Computed values

## F36Mo3O4Sb4W [P1]
r2SCAN+rVV10 results
bulk modulus K: 18 GPa

## Al7IrO32Ru8 [P-1]
DFT (r2SCAN) results
bulk modulus K: 241 GPa

## B2 AlIr [Pm-3m]
DFT (PBEsol) results
bulk modulus K: 248 GPa

## Ge2As2Te5 [P-3m1]
r2SCAN+D4 results
bulk modulus K: 37 GPa

## Mo24Si7Zn [Im-3]
DFT (r2SCAN) results
bulk modulus K: 263 GPa

## O28Ti4V7W [R3]
DFT (r2SCAN) results
bulk modulus K: 62 GPa

## RuSb3Th5 [P63/mcm]
r2SCAN+rVV10 results
bulk modulus K: 90 GPa

## Ga2HfMn6Sn4 [P6/mmm]
DFT (r2SCAN) results
bulk modulus K: 82 GPa

## Heusler compound CrRu2Si
DFT (r2SCAN) results
bulk modulus K: 273 GPa

## S2SeSm2 [Immm]
r2SCAN+rVV10 results
bulk modulus K: 55 GPa

## GeNd4Se3 [I4/mmm]
DFT (r2SCAN) results
bulk modulus K: 74 GPa

## AgCdSb [F-43m]
DFT (r2SCAN) results
bulk modulus K: 68 GPa

## RhSbSc [F-43m]
DFT (r2SCAN) results
bulk modulus K: 123 GPa

## MoSe [P63/m]
DFT (r2SCAN) results
bulk modulus K: 26 GPa

## Pd2S [Cmcm]
DFT (r2SCAN) results
bulk modulus K: 39 GPa

## FeTi2O5 [Cmcm]
DFT (r2SCAN) results
bulk modulus K: 189 GPa

## rock-salt CTa [Fm-3m]
DFT (PBEsol) results
bulk modulus K: 346 GPa
lab value: bulk modulus = 344 GPa (room-temperature experiment of Brown et al. 1966)

## Sr4Ti4O11 [Amm2]
DFT (r2SCAN) results
bulk modulus K: 163 GPa

## Mn5Pd [Cmmm]
DFT (r2SCAN) results
bulk modulus K: 91 GPa

## K2Mo3Se18 [P21]
DFT (r2SCAN) results
bulk modulus K: 16 GPa

## As2KNaO7Zn [P21/c]
DFT (r2SCAN) results
bulk modulus K: 33 GPa

## Cu8Cd4Sn3TaTe8Se8 [Imm2]
r2SCAN+rVV10 results
bulk modulus K: 57 GPa

## Y5Al3C4 [C2/m]
DFT (r2SCAN) results
bulk modulus K: 87 GPa

## Pd3Rh3Zr2 [Pmmm]
DFT (r2SCAN) results
bulk modulus K: 204 GPa

## C3Nb2Ta2 [C2/m]
DFT (r2SCAN) results
bulk modulus K: 267 GPa

## MnGeN2 [Pna21]
DFT (r2SCAN) results
bulk modulus K: 167 GPa

## ZrNbSb [I4/mmm]
DFT (PBEsol) results
bulk modulus K: 139 GPa

## Mn3Ni2O8 [C2/m]
DFT (PBEsol) results
bulk modulus K: 160 GPa

## MgNiZn3Zr [R3m]
DFT (r2SCAN) results
bulk modulus K: 112 GPa

## S32TcTi15 [Cm]
DFT (r2SCAN) results
bulk modulus K: 50 GPa

## Ti3Nb2Ge3 [P63/mcm]
r2SCAN+rVV10 results
bulk modulus K: 152 GPa

## Sc3Se4 [Cmmm]
r2SCAN+rVV10 results
bulk modulus K: 69 GPa